Calculated properties

formula; symmetry; system; theory; remark; result; measured
AlBNAs; P-6m2; -; PET-MAD-S 1.6+D3(BJ) (machine-learned potential); -; elastic constant C44 4.15 GPa; -
V2FeO6; -; sheet; PBE; -; "density of states within about 0.2 eV of the Fermi level 0.653 states/eV per atom; spin polarisation near the Fermi level -45.32 %; largest spin moment on one atom 3.065 μB"; -
Ni5AuSn2; Amm2; -4.5% uniaxial strain along [010]; PBEsol; -; volume 13.2 Å³ per atom; -
FeCuMg14O16; P4/mmm, No. 123; -; r2SCAN; -; net magnetic moment 0.16 μB per atom; -
Os2B3C; Pmn21; at 8 GPa; PBE; -; "lattice constant a 2.818 Å; lattice constant b 8.225 Å; lattice constant c 4.571 Å; density 13.32 g/cm³; mean distance to the nearest neighbour 1.862 Å"; -
NiCu2Al; P2/m; -; PET-OMat-S (machine-learned potential); -; bulk modulus 149 GPa; -
SnZn2SiO6; R3, No. 146; -; PBE; -; bulk modulus 123 GPa; -
Ca2H3PO6; P-62m, No. 189; +1.2% uniaxial deformation along [0001]; MACE-MPA-0 (machine-learned potential); -; volume 11.3 Å³ per atom; -
Ru4GeSi3; R3, No. 146; -; GW (G₀W₀@PBE); doubtful: the step to a band edge, which was taken from another method's bands, may not hold here; calculated smallest direct gap 0.520 eV; -
VSi; Fm-3m; -; r2SCAN; -; "density of states at the Fermi level 0.917 states/eV per atom; mean Fermi velocity 4.037 10⁵ m/s"; -
beta-Mg3As2; -; -; LAK; -; "shear modulus (Hill average) 23.14 GPa; Young's modulus (Hill average) 61.28 GPa; elastic constant C11 110.6 GPa; elastic constant C12 49.58 GPa; elastic constant C13 24.83 GPa"; -
YTaO4; P-4m2; -; PBE; -; volume 11.6 Å³ per atom; YTaO4 (P2/c): volume = 12.21 Å³/atom (diffraction)
HfZrW2Si2; P-62m; -; SevenNet-l3i5 (machine-learned potential); without LO-TO splitting; highest zone-center phonon frequency 554 cm⁻¹; -
Ba2In2O5; Ima2; -; PET-OMat-S (machine-learned potential); -; volume 17.7 Å³ per atom; volume = 16.97 Å³/atom (diffraction)
Hg2La; P6/mmm, No. 191; -3% isotropic strain within the (0001) plane; PBEsol; without LO-TO splitting; highest zone-center phonon frequency 137 cm⁻¹; -
BN; Fmm2, No. 42; -1% uniaxial deformation along [010]; GFN1-xTB (tight binding); -; volume 9.2 Å³ per atom; unstrained BN (F-43m): volume = 5.91 Å³/atom (diffraction)